Calculated properties

With DFT (r2SCAN), we obtain for In₉B [P2₁/m, No. 11] a volume of 25 Å³ per atom. With DFT (r2SCAN), we obtain for MnAl2 [I4/mmm] a volume of 14 Å³ per atom. Calculations on Ga₂CrO₅ [P2/m, No. 10] with r2SCAN+U yield a volume of 11 Å³ per atom. Calculations on TiNbNi₂ [P4/mmm, No. 123] with DFT (r2SCAN) yield a volume of 14 Å³ per atom. With DFT (r2SCAN), we obtain for CaC₂ (calcium carbide) [P2, No. 3] a volume of 16 Å³ per atom. Experiment gives CaC2 (P-1) a volume of 16.32 Å³/atom (diffraction). Calculations on Ca₃Zr₄As₃ [Cmcm, No. 63] with DFT (r2SCAN) yield a volume of 23 Å³ per atom. With DFT (r2SCAN), we obtain for In₂HfO₅ [P2₁/c, No. 14] a volume of 13 Å³ per atom. Calculations on CsZr₃F₁₃ [P3̄m1, No. 164] with r2SCAN+rVV10 yield a volume of 15 Å³ per atom.